formula & symmetry & system & method & remark & result & expt. \\
\hline
Cs$_2$MoOF$_5$ & I4mm & biaxially strained by -2.4% in the (001) plane & PBEsol0 & - & volume 20.3 Å³/atom & - \\
Sr$_2$LaYAg$_2$Se$_6$ & Cm & - & DFT (PBEsol) & - & hole mass (harmonic mean over directions) 0.324 m_e; shear modulus (Hill average) 24.98 GPa; Young's modulus (Hill average) 64.66 GPa; Poisson's ratio (Hill average) 0.294; longitudinal speed of sound in a polycrystal 3.839 km/s & - \\
MgNb$_2$Ni$_3$ & P4/mmm & - & DFT (r2SCAN) & - & lowest optical phonon at the zone centre (negative if imaginary) 97.47 cm⁻¹ & - \\
Ti8Ni2AgPd & I4/mmm & - & DFT (PBEsol) & - & density of states within about 0.4 eV of the Fermi level 0.791 states/eV per atom; shear modulus (Hill average) 58.69 GPa; Young's modulus (Hill average) 155.4 GPa; highest zone-centre vibration of the computed cell 317.9 cm⁻¹; energy of mixing from Ti4NiPd and Ti4NiAg in the P4/mmm structure 9.246 meV/atom; Poisson's ratio (Hill average) 0.324 & - \\
ordered MgS$_{0.8}$Te$_{0.2}$ & R3m & - & DFT (r2SCAN) & without LO-TO splitting & top optical phonon 404 cm-1 & - \\
ScSbFe2O6 & R3 & - & PET-OMat-S (machine-learned potential) & not the ground state; without LO-TO splitting & top optical phonon 662 cm-1 & - \\
BaIn$_2$SnO$_6$ & R3 & - & SevenNet-l3i5 (machine-learned potential) & - & elastic constant C44 37.61 GPa; Poisson's ratio (Hill average) 0.327; longitudinal speed of sound in a polycrystal 5.194 km/s; transverse speed of sound in a polycrystal 2.635 km/s; elastic Debye temperature 358.3 K & - \\
Y$_6$Ge$_3$Se$_2$S & C2/m & (001) in-plane biaxial strain of +1.5%, no out-of-plane cell relaxation & DFT (PBEsol) & - & lowest optical phonon at the zone centre (negative if imaginary) 96.82 cm⁻¹ & - \\
HfZrSe$_2$Te$_2$ & P$\bar{3}$m1 & - & optB88-vdW & - & density of states within about 0.2 eV of the Fermi level 0.266 states/eV per atom & - \\
SnGe$_3$SeTe$_3$ & Pm & (001) in-plane biaxial strain of -1.5%, no out-of-plane cell relaxation & r2SCAN+rVV10 & doubtful: the gap is so narrow that the bands may be crossed or inverted & calculated smallest direct gap 0.466 eV & - \\
RhGeO$_4$ & Cmmm & ε_[010] = -1%, uniaxial & DFT (r2SCAN) & - & longest distance from Rh to its first shell of neighbours 1.963 Å; mean transverse strain 0.090 % & - \\
ScGaAl2N4 & P4mm & - & M08-HX & - & calculated band gap 4.70 eV & - \\
TaMoW2 & Fm-3m & - & DFT (r2SCAN) & - & electrons' mean free path at 300 K 19.33 nm & - \\
TiNiAl$_4$ & Amm2 & - & DFT (PBEsol) & - & volume 14.3 Å³/atom & - \\
inverse spinel iron(II,III) oxide & - & ε_[001] = +3%, uniaxial & DFT (PBEsol) & doubtful & energy relative to the unstrained cell 2.603 meV/atom; uniaxial stress, positive in tension 3.334 GPa & - \\
SrMg2N2 & P-3m1 & - & r2SCAN0 & - & volume 14.1 Å³/atom & - \\
NaLi$_2$O$_9$ & Imm2 & - & DFT (r2SCAN) & - & energy of formation -0.60 eV/atom & - \\
CsKPdCl$_4$ & Pmmm & biaxially strained by +3% in the (001) plane & DFT (LDA) & - & energy relative to the unstrained cell 5.494 meV/atom; mean in-plane stress, positive in tension 0.951 GPa & - \\
In$_2$AlP$_2$As & I$\bar{4}$m2 & 3 GPa & DD-RSH-CAM & - & calculated band gap 1.87 eV & - \\
strontium oxide (SrO) & P6$_3$/mmc & using the BaO cell parameters & DFT (LDA) & without LO-TO splitting & top optical phonon 260 cm-1 & unstrained SrO (Fm-3m): highest zone-centre phonon = 227 cm⁻¹ (infrared dielectric response) \\
Ta$_4$Pt & Fmmm & - & hybrid DFT (HSE06) & - & lowest optical phonon at the zone centre (negative if imaginary) 35.61 cm⁻¹ & - \\
Ba$_2$Sr$_3$Pd & Immm & biaxially strained by -0.8% in the (001) plane & DFT (r2SCAN) & - & density of states within about 0.2 eV of the Fermi level 0.883 states/eV per atom; energy relative to the unstrained cell 0.600 meV/atom; mean in-plane stress, positive in tension -0.255 GPa & - \\
NbSnS$_2$Se$_2$ & P$\bar{3}$m1 & - & rVV10 & - & lattice constant a 3.648 Å; lattice constant c 12.02 Å; density 5.198 g/cm³; mean distance to the nearest neighbour 2.631 Å & - \\
TaCu & Cmcm & - & DFT (LDA) & - & density of states within about 0.2 eV of the Fermi level 0.640 states/eV per atom; mean Fermi velocity 4.303 10⁵ m/s & - \\